{"formula": "strontium-doped ZrO₂ in the polar Pca2_1 phase, Sr on 3.12% of cation sites with compensating V_O on 1.56% of O sites", "case": "Zr₃₁SrO₆₃ SQS (one configuration), (001) film, in-plane strain -3% biaxial, single domain, long axis labelled 1, polarization axis labelled 3 with its sense taken from the fluorite parent", "xc": "r²SCAN+rVV10", "remark": "not checked against measurements", "elastic constant C11 [GPa]": 441, "elastic constant C22 [GPa]": 351, "elastic constant C33 [GPa]": 393, "elastic constant C23 [GPa]": 145, "elastic constant C13 [GPa]": 141, "elastic constant C12 [GPa]": 204}
{"formula": "aqueous Si(CH₃)₂(NH₂)-NHSiH₃ + OH⁻ reaction (Si–N cleavage, SiCN cluster model)", "case": "1 M etchant, 3 more waters treated explicitly, associative channel", "xc": "PBE0-D3(BJ)/SMD//B3LYP-D4", "remark": "this method missed its lab check; ωB97M-V's Si-N barriers are far below those from measured etch rates", "Gibbs energy barrier at 25 °C (largest rise from the reactants or any minimum reached first) [kJ/mol]": 84.2, "log10 of the Eyring rate per bond in s⁻¹ (25 °C, 1 mol/L of etchant)": -2.0}
{"formula": "reaction Ru(CH2CHCHCH2)(PhEt)* → Ru(CH2CHCHCH)(PhEt)* + H* on Ru(0001)", "case": "PhEt: ethylbenzene", "xc": "harmonic transition-state theory on r²SCAN+rVV10//rev-vdW-DF2", "remark": "the same calculation in rev-vdW-DF2 missed its lab check on barriers", "log10 of the forward rate constant in s⁻¹ (200 °C)": 10.1, "log10 of the forward rate constant in s⁻¹ (300 °C)": 10.5, "log10 of the forward rate constant in s⁻¹ (400 °C)": 10.8, "log10 of the backward rate constant in s⁻¹ (300 °C, per site at unit coverages)": 2.1, "log10 of the reaction probability per collision from the gas (300 °C)": 0.0}
{"formula": "B2 rhodium aluminide", "xc": "RPA@PBEsol//rev-vdW-DF2", "remark": "not checked against measurements", "energy of formation [eV/atom]": -1.1, "expt.": "formation enthalpy = -212.7 kJ/mol (powder, direct synthesis calorimetry)"}
{"formula": "perovskite modification of LaScO₃", "case": "(111)-oriented film under +2% biaxial strain, space group P21/c", "xc": "LDA", "remark": "not checked against measurements", "strain energy relative to the stress-free cell [meV per formula unit]": 38.2, "mean in-plane stress (positive if tensile) [GPa]": 4.9}
{"formula": "wurtzite-type GaN with gadolinium substituted on 16.7% of the cation sites", "case": "(0001) film, ε_xx = ε_yy = 0%, single SQS cell (Ga₄₀Gd₈N₄₈)", "xc": "r²SCAN+rVV10", "volume per cation site [Å³]": 24.69, "c/a ratio": 1.601, "mean internal parameter u": 0.3814, "mean in-plane stress (positive if tensile) [GPa]": 0.0}
{"formula": "gaseous Ta(NEt2)3", "case": "name: tris(diethylamido)tantalum", "xc": "r²SCAN-D4//ωB97X-D3(BJ)", "electronic energy of the triplet relative to the singlet [eV]": 0.14}
{"formula": "bare anatase TiO2(101)", "case": "ordered monolayer of the carboxylic acid C7H6O2 (R-COOH → RCOO* + H*, R = phenyl, H* on a surface anion), 5.17 molecules per nm², 2 per cell", "xc": "BEEF-vdW on rev-vdW-DF2 geometries", "remark": "not checked against measurements; protons moved, so the layer isn't quite the equation's product", "reaction energy per molecule (from the uncoated surface and the gas, negative if favourable) [eV]": -0.80}
{"formula": "one Pt atom on a free-standing h-BN monolayer with a four-atom vacancy (one B atom plus its three nearest neighbors removed)", "case": "at its adsorption site", "xc": "r²SCAN+rVV10", "Bader charge of Pt [e]": -0.62, "Hirshfeld moment of Pt [μB]": 0.00, "net spin moment [μB]": 0, "shortest Pt-B distance [Å]": 2.02}
{"formula": "(111) surface of silicon with every outermost atom terminated by a single hydrogen atom", "case": "etch step (*Si)SiH2F + H2O(g) → *SiH + SiH2F(OH)(g) (H2O breaking the last Si-Si back bond), cell area 1.15 nm²", "xc": "r²SCAN+rVV10", "length of the new Si-H bond in the product [Å]": 1.49}
{"formula": "Σ21 (541)[-111] symmetric tilt grain boundary in fcc Rh", "xc": "r2SCAN", "remark": "this method missed its lab check; a lower structure may exist", "grain boundary energy [J/m²]": 1.538, "excess volume per area [Å]": 0.32}
{"formula": "(111)-oriented CoSi₂ with a bare surface ending in the atomic planes Si, Co, Si", "case": "F atom (in F4Mo; bonded to Mo; one of 3 alike) of reacted MoF6 (split into F4Mo (on Co and Si) and 2 × F (on Si)), adsorption density 0.91 nm⁻²", "xc": "r²SCAN ΔSCF on r²SCAN+rVV10 geometries", "remark": "not checked against measurements; other products may be lower", "core-level F 1s binding-energy shift (relative to F bonded to Mo in gaseous MoF6, after adding the adsorbate-free surface's work function) [eV]": -3.53, "initial-state part of the F 1s shift (relative to F bonded to Mo in gaseous MoF6, after adding the adsorbate-free surface's work function) [eV]": -0.64, "final-state (screening) part of the F 1s shift (relative to F bonded to Mo in gaseous MoF6, after adding the adsorbate-free surface's work function) [eV]": -2.89}
{"formula": "benzaldehyde adsorbed on α-cristobalite SiO2(101) with 4.9 single silanols per nm²", "case": "coverage 0.61 per nm², intact", "xc": "r²SCAN+rVV10", "remark": "this method missed its lab check", "adsorption energy (negative if bound) [eV]": -0.90}
{"formula": "gaseous SiHI", "case": "name: iodosilylene", "xc": "ωB97M-V//ωB97X-D3(BJ)", "change in the cation's energy on relaxing from the neutral's geometry [eV]": -0.23, "change in the anion's energy on relaxing from the neutral's geometry [eV]": -0.18}
{"formula": "ruthenium monosilicide", "sg": "Pm3̄m, #221", "case": "Cl at a vacancy trap on the Si sublattice, Cl with 8 Ru and 6 Si neighbors, including Si vacancy formation, chemical potentials from gaseous Cl₂ for Cl and the pure element for Si", "xc": "PBEsol on rescaled r²SCAN geometries", "remark": "not checked against measurements", "solution energy (without zero-point energy) [eV]": 3.90, "solution energy (with zero-point energy from r2SCAN) [eV]": 3.92}
{"formula": "In-Ga-Zn oxide (amorphous, 2:2:1 metal atomic ratio)", "case": "Zn atom (bonded to 4 O at 1.91 to 2.02 Å), defect-free quenched configuration #3", "xc": "r²SCAN with semicore states", "remark": "such values missed their lab check; a learned potential made the glass", "quadrupole coupling C_Q of ⁶⁷Zn [MHz]": 22.2}